DFT results

AuCsO₂ in C2/c by DFT-r2SCAN => mass per unit volume 6.00 g/cm³, E_compound − E_competing phases -99 meV/atom, energy of cohesion 3.31 eV/atom
BeCr2S4 in Pnma by DFT-r2SCAN => mean atomic volume 16.5 Å³ per atom
NiFeBaAs₂ in P4/nmm by DFT-PBE => mean atomic volume 20.4 Å³ per atom
CaNaSb in F4̄3m by DFT-r2SCAN => mean atomic volume 33.2 Å³ per atom
CdHgTe₂ in P2₁2₁2₁ by r²SCAN+rVV10 => calculated VBM–CBM gap 0.92 eV
Ni₃MgY₂Sb₃ in Imm2, no spin by DFT-r2SCAN => E_f -0.77 eV/atom
W₃TaC in P4/nmm by DFT-r2SCAN => E_f -0.28 eV/atom
Mn5Be2P in I4/mcm by DFT-r2SCAN => mass per unit volume 5.74 g/cm³, E_compound − E_competing phases 71 meV/atom, energy of cohesion 3.62 eV/atom, DOS(EF) 0.32 per eV per atom
HgNa₄As₂ in P6₃/mmc by r²SCAN+rVV10 => mass per unit volume 3.79 g/cm³, E_compound − E_competing phases 10 meV/atom, energy of cohesion 2.11 eV/atom
VOsB8 in P21212 by DFT-PBE => E_f -0.20 eV/atom
Mn₂NiO₄ in Fdd2 by r²SCAN+U => highest magnetic moment on any atom 3.32 μB, saturation magnetisation μ_0M_s 0.00 T, energy of the lowest non-ferromagnetic order relative to the ferromagnetic state -58 meV per magnetic atom [experiment: Mn2NiO4 (spinel, Fd-3m): saturation moment per atom 0.25 μB]
OsO₃ in Pmmm by DFT-r2SCAN => net magnetic moment μ 0.00 μ_B/atom
RuMnLiBr₆ in P312 by r²SCAN+U+rVV10 => calculated VBM–CBM gap 0.31 eV
Co₃NaO₆ in C2/m by DFT-r2SCAN => E_f -1.35 eV/atom
Ga₂ZnNb in I4/mmm by DFT-r2SCAN => mean atomic volume 15.6 Å³ per atom
AgHg2GaO4 in P2/m by DFT-r2SCAN => E_f -0.73 eV/atom
InPtY in P6̄2m by DFT-r2SCAN => net magnetic moment μ 0.00 μ_B/atom
Tl2W3Mo3Te6 in P-6 by DFT-r2SCAN => shear modulus G 21 GPa, tensile modulus 53 GPa
scheelite-type W₂BiNaO₈ in I4̄ by r²SCAN+rVV10 => mass per unit volume 7.75 g/cm³, E_compound − E_competing phases -13 meV/atom, energy of cohesion 5.80 eV/atom
β′-NiLiPO₄ by DFT-HSE06 => highest magnetic moment on any atom 1.74 μB, saturation magnetisation μ_0M_s 0.00 T, energy of the lowest non-ferromagnetic order relative to the ferromagnetic state -6 meV per magnetic atom [experiment: NiLiPO4 (olivine, Pnma): ordered moment 2.2 μB (for Ni)]
Mn₃YO₆ in Pmc2₁ by DFT-r2SCAN => highest magnetic moment on any atom 4.12 μB, saturation magnetisation μ_0M_s 0.23 T, modulus of the electron spin polarization P(EF) 100 %, energy of the lowest non-ferromagnetic order relative to the ferromagnetic state -28 meV per magnetic atom
TcLaSrN₄ in P2₁/c by DFT-HSE06 => calculated VBM–CBM gap 2.66 eV
MnFeAsO6 in P-421m by DFT-r2SCAN => mass per unit volume 5.46 g/cm³, E_compound − E_competing phases 25 meV/atom, energy of cohesion 4.71 eV/atom
Cs2Hg3In3 in P-6m2 by DFT-r2SCAN => mean atomic volume 39.8 Å³ per atom